Within r2SCAN+rVV10, C6H14O6 [P21, no. 4] is found to have a bulk modulus of 24 GPa.
zinc oxide (ZnO2) [Pa-3, no. 205] was studied in DFT-r2SCAN, where its bulk modulus equals 164 GPa. As measured, ZnO2 (Pa-3) has a bulk modulus of 174 GPa (nanostructure, compression to 36 GPa at room temperature).
Within DFT-r2SCAN, lanthanum indium oxide (LaInO3) [P63/mmc, no. 194] is found to have a bulk modulus of 141 GPa.
Ca3Pt3Ge [C2/m] was studied in DFT-r2SCAN, where its bulk modulus equals 74 GPa.
SrPdGe2Si [I4mm, no. 107] was studied in DFT-r2SCAN, where its bulk modulus equals 85 GPa.
Within DFT-r2SCAN, Y6Si2C [P21/c, no. 14] is found to have a bulk modulus of 63 GPa.
Within DFT-r2SCAN, Sr2Pt4Zn3Si [P-4m2] is found to have a bulk modulus of 106 GPa.
Pu2C3-type Th2C3 was studied in DFT-r2SCAN, where its bulk modulus equals 151 GPa.
Within DFT-r2SCAN, La4Co3Al16 intermetallic [P4/mmm, no. 123] is found to have a bulk modulus of 86 GPa.
Within r2SCAN+rVV10, Ba2Sc2P2O [I4/mmm, no. 139] is found to have a bulk modulus of 36 GPa.
erbium manganese germanide (ErMnGe) [Pnma, no. 62] was studied in DFT-r2SCAN, where its bulk modulus equals 86 GPa.
Within DFT-r2SCAN, ScIn2Sn intermetallic [P4/mmm, no. 123] is found to have a bulk modulus of 65 GPa.